When Ga2Al5P4Bi3 (space group R3m) is calculated with PET-OMat-S (machine-learned potential) (remark: without LO-TO splitting), the maximum zone-center phonon frequency (no LO-TO splitting) is 421 1/cm.
We ran PBEsol on ZnSnF6 (space group Fm-3m) and found that its ε(0) is 5.9.
We ran r2SCAN+D3(BJ) on C₄N₆ (space group Cmce) (at 6 gigapascals) and found that its lattice constant a is 5.701 Å, its unit cell dimension b is 8.254 Å, its c-axis lattice parameter is 9.120 Å, its mass per unit volume is 2.044 g/cm³, its average nearest-neighbor distance is 1.245 Å and its shortest C–X distance (X in the first shell) is 1.146 Å. As measured, C4N6 (Cmce) has a = 6.675, b = 9.034, c = 9.428 Å (150 K, diffraction, on the paper's own axes).
We ran HSE06 on Rb₂K₂SeS (space group Pmn2₁) ((010) in-plane biaxial strain of -1%) and found that its calculated smallest direct gap is 3.079 eV.
When HfNb₂MoC₄ (space group P2/m) is calculated with PBEsol, the mean atomic volume is 11.0 A^3/atom.
We ran optB88-vdW on TiCuZnIn (space group Pmmm) and found that its DOS within ~0.2 eV of EF is 0.838 states/eV per atom and its average Fermi velocity is 3.248 10⁵ m/s.
We ran rSCAN on LaNi₂Si (space group R-3m) and found that its DOS within ~0.2 eV of EF is 0.625 states/eV per atom and its average Fermi velocity is 4.535 10⁵ m/s.
We ran r2SCAN on Co₃Sn₂Ge₂ (space group Immm) and found that its formation energy per atom is 0.17 eV per atom.
We ran GFN1-xTB (tight binding) on Ga3Al2BAs6 (space group P3m1) and found that its C44 is 27.00 GPa, its Poisson's ratio (Voigt–Reuss–Hill average) is 0.313, its Vickers hardness predicted by an empirical model is 4.566 GPa, its longitudinal sound speed in the polycrystalline material is 4.866 km s⁻¹, its polycrystalline transverse sound velocity is 2.541 km s⁻¹ and its Debye temperature from elastic constants is 304.9 K.
When Ti₃V₃Mo₂WCo₃ (space group Imm2) is calculated with r2SCAN, the formation energy per atom is -0.13 eV per atom.
When YRhNi₂ (space group C2/m) is calculated with PBEsol, the DOS within ~0.4 eV of EF is 1.133 states/eV per atom, the spin polarization near the Fermi level is -18.87 %, the highest phonon frequency at q = 0 for the cell used in the calculation is 237.0 1/cm and the maximum local spin moment is 0.302 Bohr magnetons.
We ran PET-OMat-S (machine-learned potential) on Ga₇P₄N₃ (space group R3m) and found that its formation energy per atom is -0.22 eV per atom.